{"compound": "BaMoO3", "space_group": "Pm-3m, No. 221", "system": "at 20 GPa", "method": "DFT (r2SCAN)", "mean atomic volume [Å3/atom]": 12.1}
{"compound": "FeCu3", "space_group": "P4/mmm", "method": "DFT (PBEsol)", "a [Å]": 3.532, "cell parameter along the c axis [Å]": 3.676, "calculated density [g/cm³]": 8.924, "mean nearest-neighbor separation [Å]": 2.498, "minimum first-shell coordination distance d_min of Fe [Å]": 2.498, "largest Fe–ligand distance in the first coordination shell [Å]": 2.549}
{"compound": "Sc2Se2Te", "system": "sheet", "method": "HSEsol", "calculated minimum direct band gap [eV]": 2.290}
{"compound": "CrGeNb", "space_group": "P3m1, No. 156", "method": "SevenNet-l3i5 (machine-learned potential)", "remark": "doubtful: it relaxed to a cell whose proportions differ from the given one's by over 8%", "C11 [GPa]": 163.4, "C12 [GPa]": 135.1, "C13 [GPa]": 159.1, "C33 [GPa]": 322.6, "C44 [GPa]": 5.19}
{"compound": "half-Heusler GeHfPt", "method": "DFT (PBE)", "harmonic mean of the directional hole effective masses [mₑ]": 0.295, "G_Hill [GPa]": 60.99, "polycrystalline Young's modulus (Hill) [GPa]": 161.2, "C11 [GPa]": 207.1, "C12 [GPa]": 121.8}
{"compound": "AlLuO3", "space_group": "R-3c, No. 167", "system": "on the lattice of ScAlO3", "method": "PBE0", "calculated minimum direct band gap [eV]": 8.143}
{"compound": "ordered Sn0.75Ge0.25Se", "space_group": "Pm, No. 6", "system": "+0.5% biaxial strain in the (001) plane", "method": "optB88-vdW", "mean atomic volume [Å3/atom]": 28.2}
{"compound": "Fe2NiPt", "space_group": "I4/mmm, No. 139", "system": "on the lattice of Fe2CoNi", "method": "DFT (PBEsol)", "N(E) within ~0.2 eV of E_F [states/eV per atom]": 0.644, "average Fermi velocity [10⁵ m/s]": 3.834, "spin polarization near the Fermi level [%]": -5.86, "maximum spin magnetic moment on a single atom [Bohr magnetons]": 2.533, "orientationally averaged unscreened plasma frequency [eV]": 5.750, "ab-plane unscreened plasma frequency [eV]": 5.908}
{"compound": "CGe3Si4", "space_group": "Pm, No. 6", "method": "PET-OMAD-S (machine-learned potential)", "ΔE_f [eV/atom]": 0.24}
{"compound": "Co4ScSi", "space_group": "P-6m2, No. 187", "system": "+2.4% biaxial strain in the (0001) plane", "method": "DFT (PBE)", "mean atomic volume [Å3/atom]": 13.4}
{"compound": "Al2HfO6Sr", "space_group": "P4/mmm, No. 123", "method": "TPSS", "harmonic mean of the directional hole effective masses [mₑ]": 1.770}
{"compound": "PtTe4V", "space_group": "P2/m, No. 10", "system": "+2.4% biaxial strain in the (001) plane", "method": "DFT (PBEsol)", "N(E) within ~0.2 eV of E_F [states/eV per atom]": 0.658, "spin polarization near the Fermi level [%]": 51.81, "maximum spin magnetic moment on a single atom [Bohr magnetons]": 1.631, "E(ε) − E(0) [meV atom⁻¹]": 4.669, "average in-plane stress (tensile positive) [GPa]": 1.093}
{"compound": "InAl3As4", "space_group": "P-43m", "system": "+0.75% uniaxial strain along [001]", "method": "DFT (PBE)", "remark": "without LO-TO splitting", "maximum zone-center phonon frequency (no LO-TO splitting) [cm-1]": 352}
{"compound": "ordered Sn0.5Ge0.5O", "space_group": "Cmc21, No. 36", "system": "at 3 GPa", "method": "HSE06@PBE", "calculated bandgap energy [eV]": 2.03}
{"compound": "B2 RuTi", "space_group": "Pm-3m, No. 221", "system": "at 4.5 GPa", "method": "DFT (PBEsol)", "remark": "without LO-TO splitting", "maximum zone-center phonon frequency (no LO-TO splitting) [cm-1]": 241}
{"compound": "α-NaS", "space_group": "P-62m", "system": "-1% biaxial strain in the (0001) plane", "method": "DFT (PBE)", "mean atomic volume [Å3/atom]": 22.5, "measured": "unstrained NaS (R-3m): volume 26.23 Å³/atom (diffraction)"}